{"compound": "Al3In3As2Sb4", "space_group": "P3m1", "method": "PET-MAD-S 1.6 (machine-learned potential)", "volume [Å³/atom]": 29.9}
{"compound": "Y10PN", "space_group": "P2/m", "system": "+1% biaxial strain in the (001) plane", "method": "HSE06 hybrid DFT", "calculated band gap [eV]": 0.00}
{"compound": "AuNi4", "space_group": "R-3m", "method": "DFT (PBEsol)", "calculated band gap [eV]": 0.00}
{"compound": "Ti3Si", "space_group": "Pm-3n", "method": "PET-OMat-S (machine-learned potential)", "remark": "without LO-TO splitting", "top optical phonon [cm-1]": 308}
{"compound": "CoIr3", "space_group": "Pm-3m", "method": "HSE12s", "calculated band gap [eV]": 0.00}
{"compound": "AlGaB2N4", "space_group": "Amm2", "system": "+1.6% biaxial strain in the (001) plane, other dimensions held", "method": "DD-PBE0", "calculated smallest direct gap [eV]": 4.663}
{"compound": "LaNiRuSi2", "space_group": "I-4m2", "method": "DFT (PBEsol)", "phonon-limited resistivity at 300 K [μΩ cm]": 19.6}
{"compound": "SnIn2MgAs4", "space_group": "I-42m", "system": "at 1 GPa", "method": "r2SCAN meta-GGA", "volume [Å³/atom]": 27.6}
{"compound": "Al3W4", "space_group": "I4/mmm", "method": "MS0", "volume [Å³/atom]": 15.3}
{"compound": "Nb4VN5", "space_group": "P-6m2", "method": "HSE06 hybrid DFT", "bulk modulus [GPa]": 353}
{"compound": "In2Ag2GeO6", "space_group": "C2/m", "method": "HSE06 hybrid DFT", "lattice constant a [Å]": 5.433, "lattice constant b [Å]": 9.480, "lattice constant c [Å]": 6.344, "density [g/cm³]": 6.315, "mean distance to the nearest neighbour [Å]": 1.992, "β of the conventional cell [°]": 98.76}
{"compound": "W2Ge", "space_group": "P-3m1", "method": "BEEF-vdW", "energy of formation [eV/atom]": 0.35}
{"compound": "Zn2Pt4Y3Ca", "space_group": "C2", "method": "PET-OMAD-S (machine-learned potential)", "energy of formation [eV/atom]": -0.99}
{"compound": "Al2SeS", "space_group": "Cm", "method": "r2SCAN+rVV10", "remark": "doubtful: it includes the strain energy of another functional's geometry", "energy of formation [eV/atom]": -0.88}
{"compound": "SnFe2Mn", "space_group": "Fm-3m", "method": "DFT (PBEsol)", "remark": "not the ground state", "elastic constant C12 [GPa]": 191.0, "elastic constant C44 [GPa]": 130.9, "largest spin moment on one atom [μB]": 2.753, "Poisson's ratio (Hill average)": 0.363}
{"compound": "Bi2Pt2Pd", "space_group": "R-3m", "system": "-1% biaxial strain in the (0001) plane", "method": "OFR2", "calculated band gap [eV]": 0.00}
{"compound": "monoclinic ZrO2", "space_group": "P21/c", "measured": "band gap = 5.5 eV", "method": "TM", "calculated band gap [eV]": 3.76}
{"compound": "PdO2", "space_group": "P63mc", "system": "+0.5% biaxial strain in the (0001) plane", "method": "rev-vdW-DF2", "volume [Å³/atom]": 11.6}
{"compound": "ZnPb4S3Se2", "space_group": "I4mm", "system": "on the lattice of Pb4CdS3Se2", "method": "HSE06 hybrid DFT", "calculated band gap [eV]": 0.95}
{"compound": "CuYOTe", "space_group": "P4/nmm", "method": "SevenNet-0 (machine-learned potential)", "elastic constant C44 [GPa]": 12.50, "Poisson's ratio (Hill average)": 0.371, "longitudinal speed of sound in a polycrystal [km/s]": 4.142, "transverse speed of sound in a polycrystal [km/s]": 1.877, "elastic Debye temperature [K]": 236.2}
{"compound": "SrCuZn2Ga", "space_group": "Imm2", "method": "HSE06 hybrid DFT", "elastic Debye temperature [K]": 250.2}
{"compound": "Zr2InAl", "space_group": "I-4m2", "method": "SCAN", "volume [Å³/atom]": 20.9}
{"compound": "Ga2MnS4", "space_group": "I-4", "method": "EV93", "net moment [μB/atom]": 0.71}
{"compound": "MgCs2I4", "space_group": "I4/mmm", "method": "r2SCAN meta-GGA", "volume [Å³/atom]": 46.8}
{"compound": "tetragonal BaO2", "system": "+3.6% shear strain between [001] and [110]", "method": "DFT-LDA", "calculated band gap [eV]": 2.05}
{"compound": "AlGa4P4Sb", "space_group": "Imm2", "system": "-3% biaxial strain in the (001) plane", "method": "DFT (PBEsol)", "volume [Å³/atom]": 20.9}
{"compound": "CoTa4Si", "space_group": "I422", "system": "+1.6% uniaxial strain along [110]", "method": "DFT (PBEsol)", "remark": "without LO-TO splitting", "top optical phonon [cm-1]": 429}
{"compound": "B-Ta2O5", "system": "-1.5% biaxial strain in the (001) plane", "measured": "unstrained Ta2O5 (phase not stated): band gap = 3.9 eV", "method": "HSE06 hybrid DFT", "calculated band gap [eV]": 4.81}
{"compound": "PbCaF6", "space_group": "Fm-3m", "system": "at 4 GPa", "method": "r2SCANh", "calculated smallest direct gap [eV]": 5.970}
{"compound": "Ag3KCs2C6", "space_group": "C2/m", "method": "mBEEF", "hole mass (harmonic mean over directions) [m_e]": 1.058, "energy of mixing from CsAgC2 and KAgC2 in the P4/mmm structure [meV/atom]": 11.85}
{"compound": "ZnHgSe2", "space_group": "I-42d", "method": "HSE06 hybrid DFT", "energy of formation [eV/atom]": -0.59}
{"compound": "Zn5CdS4Se2", "space_group": "P3m1", "system": "at 1 GPa", "method": "r2SCAN meta-GGA", "remark": "without LO-TO splitting", "top optical phonon [cm-1]": 347}